Calculated properties

In2S3 [R-3c], +3% shear strain between [0001] and [1-100]
functional: PET-OMAD-S (machine-learned potential)
lowest ω_opt(Γ) (< 0 if imaginary): 59.51 cm^-1

In4GaP4Sb [Imm2, orthorhombic], external pressure of 6 GPa
functional: DFT-HSE06
largest Sb–ligand distance in the first coordination shell: 2.690 Å
volumetric strain: -7.421 %

ZrTaFe2 [P4/mmm, tetragonal], lattice parameters set to ZrTaRu2 values
functional: LDA (VWN)
computed bandgap energy: 0.00 eV

V3Mo2 [I4/mmm, tetragonal]
functional: DFT-PBEsol
E_f: -0.11 eV per atom

BaAuNiGa [R3m, rhombohedral]
functional: DFT-HSE06
remark: without LO-TO splitting
highest phonon wavenumber at q = 0 (without LO–TO splitting): 190 cm^-1

KTaO3 [Cmmm, orthorhombic]
functional: PET-OMat-S (machine-learned potential)
energy relative to the Pm-3m phase: 28.65 meV atom⁻¹

KGaSnS4 [I-4, tetragonal], (001) plane strained biaxially by -1.5%
functional: DFT-HSE06
computed minimum direct band gap: 3.632 eV
expt.: unstrained KGaSnS4 (cubic, Pa-3): band gap 2.1 eV

Ta3W2Co [P4/mmm], on the lattice of Ta3W2Mo
functional: SevenNet-l3i5 (machine-learned potential)
remark: without LO-TO splitting
highest phonon wavenumber at q = 0 (without LO–TO splitting): 155 cm^-1

NaGaGeSe2S2 [C2]
functional: DFT-PBEsol
polycrystalline P-wave velocity: 3.270 km s⁻¹
transverse sound velocity vt of the polycrystalline aggregate: 1.755 km s⁻¹
ΘD (elastic): 198.3 K

Sc2TaNbO8 [C2, monoclinic]
functional: DFT-PBEsol
mean atomic volume: 10.8 A^3/atom

Ti4Mg3 [P6/mmm, hexagonal]
functional: DFT-r2SCAN
mean atomic volume: 18.7 A^3/atom

Ba2SrAs2 [P-3m1, trigonal]
functional: DFT-r2SCAN
computed minimum direct band gap: 0.997 eV

rhombohedral BiAlO3 [R3c, rhombohedral]
functional: DD-r²SCANH
computed bandgap energy: 4.59 eV

NaGaO2 [R-3m, rhombohedral], (0001) plane strained biaxially by +3%
functional: DFT-r2SCAN
remark: without LO-TO splitting
highest phonon wavenumber at q = 0 (without LO–TO splitting): 549 cm^-1

La3Fe2Au2 [C2/m, monoclinic]
functional: DFT-HSE06
computed bandgap energy: 0.00 eV

Ta2Pd [P4/nmm, tetragonal]
functional: MS-PBEl
mean atomic volume: 16.7 A^3/atom

SrCa3Zn2 [P4mm, tetragonal]
functional: DFT-PBEsol
lowest ω_opt(Γ) (< 0 if imaginary): 47.24 cm^-1

Tl3H2F [I4/mmm, tetragonal]
functional: DD-r²SCANH
computed minimum direct band gap: 1.687 eV

Mg4CuGa [I422, tetragonal], (100) biaxial strain, ε∥ = +3%, ε⊥ = 0
functional: DFT-r2SCAN
lowest ω_opt(Γ) (< 0 if imaginary): 98.10 cm^-1

HfS2 [P2_1/c, monoclinic]
functional: MACE-MPA-0 (machine-learned potential)
mean atomic volume: 20.0 A^3/atom

delafossite LaCuO2 [R-3m], +1.2% biaxial strain in the (0001) plane
functional: PBEsol+U
lowest ω_opt(Γ) (< 0 if imaginary): 114.2 cm^-1

alpha-PbO2-type MgH2, relaxed from the Pbcn phase
functional: DFT-r2SCAN
transverse sound velocity vt of the polycrystalline aggregate: 4.992 km s⁻¹
ΘD (elastic): 767.6 K

NaSbS2 [R3m, rhombohedral]
functional: PET-OMAD-S (machine-learned potential)
E_f: -0.65 eV per atom

D022 TaAl3 [I4/mmm, tetragonal], (001) plane strained biaxially by +1%
functional: DFT-HSE06
computed bandgap energy: 0.00 eV
expt.: unstrained TaAl3 (I4/mmm): band gap 0 eV (metallic, no gap)

Mg2SiTe2Se2 [Fmm2, orthorhombic]
functional: DFT-PBEsol
computed bandgap energy: 2.00 eV

Fe4PtNi [Cmmm, orthorhombic]
functional: DFT-HSE06
N(E) within ~0.2 eV of EF: 0.292 states/eV per atom
spin polarization ratio near the Fermi energy: -36.56 %
largest local magnetic moment (spin contribution): 3.297 μ_B

Ta2Ti2CN [Imm2]
functional: r²SCAN+SOC
E_f: -0.92 eV per atom

CaGaH5 [P2_1, monoclinic], (001) plane strained biaxially by +3%
functional: DFT-HSE06
computed bandgap energy: 3.37 eV

Ir2ZnGe [P4/mmm]
functional: HISS+SOC
N(E) within ~0.2 eV of EF: 0.171 states/eV per atom

Y2CBr2 [R-3m, rhombohedral]
functional: DD-RSH-CAM
computed minimum direct band gap: 1.939 eV

L12 TaIr3 [Pm-3m]
functional: DFT-HSE06
mean atomic volume: 14.6 A^3/atom
expt.: volume 14.67 Å³/atom (diffraction)

SnGeSeTe [R3m, rhombohedral]
functional: DFT-PBEsol
Voigt–Reuss–Hill shear modulus: 29.31 GPa
isotropic Young's modulus in the Voigt–Reuss–Hill (VRH) scheme: 71.97 GPa
stiffness matrix element C11: 95.67 GPa
stiffness matrix element C12: 22.07 GPa
stiffness matrix element C13: 29.21 GPa